Computed values

Q: What does HSE06@PBE give for ZnK₄Sb₂ [C222₁, no. 20]?
A: The calculated smallest direct gap is 1.524 eV.

Task: estimate the GFN1-xTB (tight binding) result for Chevrel-phase Mo₆NaSe₈ (+3% biaxial strain parallel to (101̄0), zero out-of-plane strain).
Answer: density of states within about 0.4 eV of the Fermi level 0.978 states/eV per atom, energy relative to the unstrained cell 15.46 meV/atom and mean in-plane stress, positive in tension 3.514 GPa

Task: estimate the GGA-PBEsol result for Ni₆CoMn [P4/mmm, no. 123].
Answer: lattice constant a 3.487 Å, lattice constant c 7.004 Å, density 9.088 g/cm³, mean distance to the nearest neighbour 2.448 Å, shortest distance from Co to its first shell of neighbours 2.443 Å and longest distance from Co to its first shell of neighbours 2.466 Å

Task: estimate the PET-OMAD-S+D3(BJ) (machine-learned potential) result for GaAl6NAs6 [Imm2].
Answer: bulk modulus 82 GPa

Q: What does GGA-PBEsol give for ScCuSSe [Pmm2, no. 25]?
A: The lowest optical phonon at the zone centre (negative if imaginary) is 47.75 cm⁻¹, the mean electronic relative permittivity is 8.906 and the long-wavelength refractive index (mean over directions) is 2.984.

Task: estimate the SevenNet-l3i5 (machine-learned potential) result for ZrHfIn₄Si₂O₁₄ [Cm, no. 8].
Answer: formation energy -2.35 eV per atom

Task: estimate the r2SCAN meta-GGA result for a two-dimensional structure of CoCl₂ (in-plane εxx = εyy = +1.2%).
Answer: electron affinity 5.38 eV

Q: What does HSE06@PBE give for AlGa₃N₄ [P3m1, no. 156]?
A: The calculated smallest direct gap is 3.393 eV.
In experiments on AlGa3N4 (alloy, P63mc), the band gap is 3.95 eV (film, 106 nm, 300 K, spectroscopic ellipsometry).